Compound; Space group; Case; experiment; Method; Remark; Computed E_g [eV]
CuCd2As2O8; P-1, no. 2; -; -; HSE; -; 3.65
CO2; R-3m, no. 166; under an applied pressure of 6 GPa; -; QSGW; doubtful: the step to a band edge, which was taken from another method's bands, may not hold here; 11.75
ScGaN2; P4mm, no. 99; -; -; SCAN; -; 0.82
VCu7; Fm-3m, no. 225; -; -; HSE; -; 0.00
HfTi3CN2; Imm2, no. 44; -; -; mTASK; -; 0.00
Al2ZnGeN4; I-4, no. 82; -; -; r2SCAN+D3(BJ)-ATM; -; 3.28
RbNaZnO2; C2/m, no. 12; -; -; HSE; -; 3.15
SrTlO6I; P312, no. 149; -; -; DFT-LDA; -; 1.59
La2Mn2O3Se2; I4/mmm, no. 139; -; optical gap = 1.56 eV (single crystal, dark exciton); LAK; -; 1.54
PdCu2Ga; P4/mmm, no. 123; -; -; SCAN; -; 0.00
TiIrCoAl; F-43m, no. 216; -; -; MS-PBEl; -; 0.00
MgRh5; R32, no. 155; +1.2% isotropic strain within the (0001) plane; -; WC; -; 0.00
CaY3Pt4Cd2; C2, no. 5; -; -; HSE; -; 0.00
Ba2RhNbO6; Fm-3m, no. 225; -; -; HSE; -; 2.67
Cd2Br3Cl3; C2; -; -; HSE; -; 3.88
NiSi; Pmmn; +1.12% shear strain between [001] and [010]; unstrained NiSi (Pnma): band gap = 0 eV (metallic, no gap); SCAN; -; 0.00
Ca2PdZn2; C2/m; -; -; r²SCAN; -; 0.00
Ta4WMoCu2; Amm2, no. 38; -; -; HSE12s+SOC; -; 0.00
Lu2In2S; R-3m, no. 166; -; -; HSE; -; 0.00
Nb5VN3; Cm, no. 8; -; -; PBEsol+DMFT; -; 0.00
Mg2CdO3; P4/nmm, no. 129; -; -; M06-SX; -; 2.58
IrB; I41md; -; -; HSE; -; 0.00
AuCuGa2Te4; I-42m, no. 121; -; -; DFT-LDA; -; 0.00
NaMg2AlS4; I-42m, no. 121; -2.4% isotropic strain within the (100) plane; -; DSH; -; 5.53
kesterite Ag2ZnSiS4; -; uniaxial [110] strain of +1.6%, laterally clamped; unstrained Ag2ZnSiS4 (Pc): optical gap = 3.28 eV (at an unstated temperature, by diffuse reflectance spectroscopy); DFT-LDA; -; 1.32
Zr4PdPt3Ge4; P-43m, no. 215; -; -; r²SCAN; -; 1.08
MgNb2B6; P6/mmm, no. 191; -; -; HSEsol; -; 0.00
GaPSSe3; P1, no. 1; -; -; HSE; -; 2.67
B2AsP; Cm, no. 8; -; -; DD-r2SCANH; -; 1.81
Rb2PdOSe; Imm2, no. 44; -; -; r2SCAN+D3(BJ)-ATM; -; 1.22
VWP2; P-3m1, no. 164; -; -; HSE; -; 0.00
BaCdGa; P6_3/mmc, no. 194; lattice parameters set to BaCdSn values; -; PBEsol+SOC; -; 0.00